First-principles data

Q: What does optB88-vdW give for the indium metal (10-10) surface in P63/mmc, no. 194 (8.6 Å thick film)?
A: The computed VBM–CBM gap is 0.00 eV.
Measurements on bulk In (I4/mmm) find a band gap of 0 eV (a metal, no gap).

Task: estimate the HSE06 result for the (11-20) surface of In3Ga2P2As3 in R3m (4.1 Å film).
Answer: computed VBM–CBM gap 2.34 eV

Task: estimate the TPSS result for the Al1 Ga2 Sb3 (100) surface in Imm2, no. 44 (6.5 Å thick film) (remark: doubtful: the gap is so narrow that the bands may be crossed or inverted).
Answer: computed VBM–CBM gap 0.10 eV

Q: What does HSE06@PBE give for Nb1 O10 Sb3 in Cm, no. 8?
A: The computed VBM–CBM gap is 2.82 eV.

Task: estimate the LDA result for a free-standing 2D crystal of In1 Sb3 Te6 in Cm, no. 8 (1 layer thick).
Answer: computed VBM–CBM gap 0.25 eV

Task: estimate the PBEsol result for the wurtzite magnesium monoxide (11-20) surface (6.6 Å thick film).
Answer: computed VBM–CBM gap 3.08 eV
In the lab, bulk MgO (phase not stated) shows a band gap of 7.8 eV (bulk value, approximate).

Task: estimate the PBE result for the lithium zirconium nitride (10-11) surface in P-3m1, no. 164 (5.0 Å thick film).
Answer: computed VBM–CBM gap 1.74 eV

Task: estimate the vdW-DF-cx result for the ordered Mg0.25Zn0.75O (010) surface in Cm, no. 8 (4.9 Å thick film).
Answer: computed VBM–CBM gap 2.09 eV
In experiments on Mg0.25Zn0.75O (alloy, P63mc), the band gap is 3.83 eV (film, optical absorption).

Q: What does HSE06 give for the Mg1 O3 Pb1 (11-20) surface in R3c, no. 161 (5.4 Å thick film)?
A: The computed VBM–CBM gap is 2.05 eV.

Task: estimate the PBE result for the Mn1 Nb2 Si6 (001) surface in C222, no. 21 (13.1 Å thick film).
Answer: computed VBM–CBM gap 0.00 eV

Q: What does LDA give for a sheet of WSSe in P-3m1 (4 layers)?
A: The computed VBM–CBM gap is 0.79 eV.
In the lab, WSSe (P3m1) shows an optical gap of 1.84 eV (film, 1 layer, photoluminescence band centre).

Task: estimate the r²SCAN result for the zinc-blende Si0.5Ge0.5 (110) surface (6.0 Å slab, dangling bonds saturated with H).
Answer: computed VBM–CBM gap 1.79 eV
Experimentally, Si0.5Ge0.5 (alloy, amorphous) has an optical gap of 1.45 eV (film, hydrogenated a-Si,Ge:H, about 50 at.% Ge, glow discharge, Tauc plot).

Task: estimate the HSE06 result for the (100) surface of alpha-RbAlF4 in P4/mbm (10.4 Å film).
Answer: computed VBM–CBM gap 7.95 eV

Q: What does PBE give for ordered Sn0.5Si1.5GeC in Cm, no. 8?
A: The computed VBM–CBM gap is 0.00 eV.

Task: estimate the SCAN result for CsKH2F4 in I422.
Answer: computed VBM–CBM gap 7.30 eV

Q: What does TASK give for MgCdSnGeO6 in R3?
A: The computed VBM–CBM gap is 2.98 eV.

Task: estimate the r²SCAN result for a (10-11) slab of zirconium (≈10 Å thick, Zr → Y substitution at the outermost Zr sites).
Answer: computed VBM–CBM gap 0.00 eV

Task: estimate the HSE06@PBE result for ordered Mg0.4Cd0.4Hg0.2Te0.6Se0.4 in C2, no. 5.
Answer: computed VBM–CBM gap 1.64 eV

Task: estimate the PBE0@PBE result for GeO2 in R32.
Answer: computed VBM–CBM gap 5.58 eV
Experimentally, GeO2 (rutile, P42/mnm) has a band gap of 4.68 eV.

Task: estimate the HSE06 result for a sheet of Zn2PBr in R3m (2 layers).
Answer: computed VBM–CBM gap 0.95 eV

Task: estimate the PBE result for the C1 N2 Nb2 Ta1 (001) surface in Immm, no. 71 (14.2 Å thick film).
Answer: computed VBM–CBM gap 0.00 eV

Q: What does PBE+D3(BJ) give for a sheet of W2S3Se in Pm (2 layers)?
A: The computed VBM–CBM gap is 1.26 eV.

Task: estimate the rev-vdW-DF2 result for a sheet of InSe in R3m (1 layer).
Answer: computed VBM–CBM gap 1.61 eV
When InSe (rhombohedral gamma, R3m) is measured, the band gap is 1.34 eV (few layers, 12 nm, photoluminescence).

Task: estimate the HSE06 result for Ge1 N4 O2 Si2 Ti1 in P1, no. 1.
Answer: computed VBM–CBM gap 4.06 eV